Calculated properties

With DFT-LDA, we obtain for rhombohedral HgZnSSe (No. 160) (+3% (0001) biaxial strain) (remark: without LO-TO splitting) a maximum zone-center phonon frequency (no LO-TO splitting) of 271 cm-1.
Calculations on trigonal Zn₂SSe (No. 156) (+1% (0001) biaxial strain) with GGA-PBE (remark: without LO-TO splitting) yield a maximum zone-center phonon frequency (no LO-TO splitting) of 285 cm-1.
With DFT-LDA, we obtain for ThCu2 (P6/mmm) (remark: without LO-TO splitting) a maximum zone-center phonon frequency (no LO-TO splitting) of 203 cm-1.
With MACE-MPA-0 (machine-learned potential), we obtain for orthorhombic BaI2 (Pnma) (+4.5% biaxial strain in the (001) plane, other dimensions held) (remark: without LO-TO splitting) a maximum zone-center phonon frequency (no LO-TO splitting) of 97 cm-1.
With GGA-PBE, we obtain for ZnTe (F-43m) (remark: without LO-TO splitting) a maximum zone-center phonon frequency (no LO-TO splitting) of 167 cm-1. Experiment gives it a highest zone-centre phonon of 177 cm⁻¹ (zinc blende, single crystal, 300 K, off-resonance Raman).
With GGA-PBEsol, we obtain for tetragonal InAlN₂ (No. 123) (remark: without LO-TO splitting) a maximum zone-center phonon frequency (no LO-TO splitting) of 625 cm-1.
Calculations on tetragonal Sr₂HfTiO₆ (No. 87) with MACE-MPA-0 (machine-learned potential) (remark: without LO-TO splitting) yield a maximum zone-center phonon frequency (no LO-TO splitting) of 795 cm-1.
With SevenNet-l3i5 (machine-learned potential), we obtain for tetragonal BaRuBi₂ (No. 139) (remark: without LO-TO splitting) a maximum zone-center phonon frequency (no LO-TO splitting) of 187 cm-1.